Calculated properties

Crystal, Space group, Case, Theory, Remark, Theoretical band gap [eV], observed
monoclinic C6F4Br2, P21/c, fixed C6F4I2 cell, r²SCAN+D3(BJ), -, 3.6, -
tetragonal LiCuBi2O2S2, P-4m2, -, N12-SX, -, 1.7, -
triclinic C26H26S2, P-1, -, HSE06+D3(BJ), doubtful: the cell isn't fully relaxed, 3.2, -
Rh2Co3, I4/mmm, -, DFT (PBEsol), -, 0.0, -
orthorhombic chromium molybdenum boride (CrMoB8), Pmn21, external pressure of 8 GPa, vdW-DF-cx, -, 0.0, -
V2OH2F2, C2/c, -, HSE06 hybrid DFT, -, 2.8, -
monoclinic Au-Zn-Al compound Au8Zn2Al, C2/m, -2% equibiaxial strain in (100), HSE06 hybrid DFT, -, 0.0, -
monoclinic Ag2CdSiS3Te, Cm, -, HSE06 hybrid DFT, -, 1.6, -
hexagonal molybdenum diselenide, P-6m2, -, rev-vdW-DF2, -, 0.9, "MoSe2 (2H, P63/mmc): band gap = 1.1 eV (bulk, indirect)"
tetragonal Mo-Fe-Pt compound MoFe2Pt3, P4/mmm, -0.8% equibiaxial strain in (001), OFR2, -, 0.0, -
orthorhombic Nb-Ni-Mo compound NbNiMo4, Cmmm, -, HSE06 hybrid DFT, -, 0.0, -
Pb2SnMg2Se5, I4mm, -, HSE06 hybrid DFT, -, 1.0, -
tetragonal cerium iridium germanide (CeIrGe3), I4mm, -, DFT (PBEsol), -, 0.0, "band gap = 0 eV (a metal, no gap)"
monoclinic indium zirconium selenide (In2ZrSe3), P21/m, -, HLE16, doubtful: the gap is so narrow that the bands may be crossed or inverted, 0.1, -
cubic gold tantalum selenide (Au3TaSe4), P-43m, -, DFT (PBEsol), -, 0.4, -
MgCu2TiS4, I-4, -, r2SCAN meta-GGA, -, 1.1, -
monoclinic Rb2Al2BiAsH2, Pm, "uniaxial strain ∥ [010]: -2.4%, transverse dimensions constant", DFT (PBEsol), -, 1.3, -
trigonal Ti2ZrSe2Te4, P3m1, -1.6% equibiaxial strain in (0001), HSE06 hybrid DFT, -, 0.0, -
monoclinic chromium selenide (Cr7Se8), C2/m, -, HSE06 hybrid DFT, -, 0.0, -
orthorhombic Ge3O4, Pbam, -, WC, -, 1.5, -
ScVFe2C, P4/mmm, -, HSE03, -, 0.0, -
tetragonal tantalum molybdenum boride (TaMo2B2), P4/mbm, +1.6% equibiaxial strain in (001), HISS, -, 0.0, -
hexagonal rhenium gallium carbide (Re2GaC), P63/mmc, external pressure of 10 GPa, DFT-LDA, -, 0.0, -
orthorhombic lithium bismuth antimonide (Li9BiSb2), Immm, -0.75% equibiaxial strain in (001), HSE06 hybrid DFT, -, 1.0, -